First-principles data

formula; symmetry; case; theory; remark; result; observed
fluorite-type SrCl2; -; at 3 GPa; GW (G₀W₀@LDA); doubtful: the step to a band edge, which was taken from another method's bands, may not hold here; calculated minimum vertical band gap 8.040 eV; SrCl2 (Fm-3m) at ambient pressure: band gap = 7.5 eV (Cl K and L2)
ZnSiN2; P3m1, no. 156; -; PBE+D3(BJ); -; effective mass of electrons 0.26 m0; -
Ru-Pt-Ni compound Ru2PtNi; P-6m2, no. 187; -; DFT (PBEsol); -; volume 13.2 A^3/atom; -
rock salt SnTe; Fm-3m, no. 225; at the lattice parameters of PbTe; DFT (PBEsol); -; "average nearest-neighbor distance 3.221 Å; mean bond length between the Sn site and its 6 nearest neighbours 3.221 Å"; -
calcium zinc nitride Ca2ZnN2; I4/mmm, no. 139; -; DFT (r2SCAN); -; "lattice parameter a 3.578 Å; lattice parameter c 12.56 Å; ρ 3.586 g cm⁻³; average nearest-neighbor distance 2.059 Å"; a = 3.583, c = 12.658 Å
8H-SiC; P63mc; started as P63mc (form 1); PET-OMat-S (machine-learned potential); -; κL perpendicular to c at room temperature 352.8 W/m·K; SiC (6H, P63mc): thermal conductivity = 4.9 W/(cm K) (single crystal, in the basal plane, 300 K, n-type, N impurity 1e17 per cm3, longitudinal heat flow)
NaNCO; R3m, no. 160; -; PET-OMat-S (machine-learned potential); -; volume 14.8 A^3/atom; volume = 13.93 Å³/atom (diffraction)
Rb4IF3; Pm-3m, no. 221; -; PET-OMAD-S (machine-learned potential); -; elastic-constant Debye temperature TD 175.9 K; -
delafossite CuAlO2; R-3m; +1% biaxial strain in the (0001) plane; PBEsol+D3; -; volume 9.9 A^3/atom; unstrained CuAlO2 (R-3m): volume = 10.04 Å³/atom (diffraction)
Nb-Al compound NbAl; P-3m1, no. 164; -; PBE+SOC; -; "density of states within about 0.2 eV of the Fermi energy 0.701 states/eV per atom; average vF 3.986 10⁵ m/s"; -
YB6; Pm-3m; at 2.5 GPa; DFT (PBEsol); -; density of states within about 0.2 eV of the Fermi energy 0.119 states/eV per atom; -
B2 YZn; Pm-3m; +2% biaxial strain in the (001) plane, other dimensions held; DFT (r2SCAN); -; calculated band-gap energy 0.00 eV; unstrained YZn (Pm-3m): band gap = 0 eV (a metal, no gap)
Sc2GaN3; I4/mmm; -; DFT (PBEsol); -; bulk modulus K 211 GPa; -
magnesium zinc selenide MgZnSe2; R3m, no. 160; -; DFT-LDA; -; calculated band-gap energy 1.57 eV; -
Al4SbAs3; I-42m; -; DFT (PBE); without LO-TO splitting; highest-frequency Γ mode without LO–TO splitting 365 cm-1; -
hexagonal WC; -; uniaxial [0001] strain of +2.4%; DFT (PBEsol); -; "ρλ along the c-axis 23.83 10⁻¹⁶ Ω m²; ΔE vs. the undeformed cell 16.22 meV atom⁻¹; uniaxial normal stress (compression negative) 20.74 GPa"; -
titanium bromide TiBr2; Fm-3m, no. 225; -; DFT (PBEsol); without LO-TO splitting; highest-frequency Γ mode without LO–TO splitting 161 cm-1; -
InAlNSb; R3m; on the lattice of InGaNSb; DFT (PBEsol); -; "average nearest-neighbor distance 2.156 Å; mean first-shell distance ⟨R⟩ for the Al site 1.863 Å"; -
InBP2; P-4m2; -; hybrid DFT (HSE06); -; calculated band-gap energy 0.79 eV; -
Ti-Ag-Al compound TiAgAl2; P-6m2, no. 187; -; DFT (PBEsol); -; "elastic stiffness c13 71.44 GPa; elastic stiffness c33 231.4 GPa; elastic stiffness c44 70.39 GPa; free-carrier plasma energy averaged over all directions 3.744 eV; unscreened plasma energy in the basal plane 4.359 eV; ρ0λ averaged over transport directions 17.51 10⁻¹⁶ Ω m²"; -
PtCuAl2; P2/m; -; DFT (PBEsol); -; calculated band-gap energy 0.00 eV; -
rock salt RbBr; -; at 4.5 GPa; rSCAN; without LO-TO splitting; highest-frequency Γ mode without LO–TO splitting 133 cm-1; RbBr (Fm-3m): highest zone-centre phonon = 88 cm⁻¹ (film, far-infrared transmission)
ZrTaCu2; P-6m2; -; PET-OMAD-S (machine-learned potential); -; lowest zone-center optical phonon frequency (negative if imaginary) 56.30 cm-1; -
L10 PdPt; P4/mmm; -; PET-OMAD-S (machine-learned potential); -; "aggregate shear-wave velocity VS 1.812 km/s; elastic-constant Debye temperature TD 248.9 K"; -